* GeO8SiSn2 [I-4m2]: DFT-PBEsol computed minimum direct band gap 1.642 eV
* CuNiO2 [C2/m]: DFT-PBEsol magnetic moment per atom 0.00 μB/atom
* stannite-type Cu2S4SiZn, +0.8% biaxial strain in the (110) plane: hybrid DFT (HSE06) computed band gap 2.52 eV [measured: unstrained Cu2S4SiZn (orthorhombic, wurtzite-derived, Pmn21): band gap 3.25 eV]
* 2H-AlCuO2, +0.8% uniaxial strain along [11-20]: QSGW computed minimum direct band gap 4.918 eV
* TiGe3 (titanium germanide) [Cmcm]: DFT-PBEsol formation energy -0.31 eV/atom
* Rb2Ag2SnSe4 (rubidium silver tin selenide) [C222]: DFT (r2SCAN) electron band mass 0.27 m₀
* Ba2TaPbO6 (barium tantalum lead oxide) [P4/mmm]: MACE-MPA-0 (machine-learned potential) formation energy -2.53 eV/atom
* BaSrLaTaO6 [Cm], +1.5% uniaxial strain along [001]: DFT (r2SCAN) average volume per atom 15.8 A^3/atom
* C3Ge2Si2Sn [P1], +2.4% biaxial strain in the (001) plane, other dimensions held: N12 (remark: doubtful: the gap is so narrow that the bands may be crossed or inverted) computed minimum direct band gap 0.098 eV
* Ga2AlP3 (gallium aluminum phosphide) [Cm]: DFT (r2SCAN) minimum first-shell coordination distance d_min of P 2.358 Å, largest P–ligand distance in the first coordination shell 2.376 Å
* NiSe [Cmcm]: MACE-MPA-0 (machine-learned potential) average volume per atom 15.6 A^3/atom [measured: NiSe (P63/mmc): volume 15.51 Å³/atom (diffraction)]
* BaPb2Hf3O9 [Cmmm]: hybrid DFT (HSE06) mass per unit volume 9.683 g/cm3, mean nearest-neighbour distance 2.228 Å, a-axis length 5.838 Å, unit-cell parameter b 17.51 Å, lattice constant c 4.131 Å, mean distance between the barium site and the 12 closest atoms 2.925 Å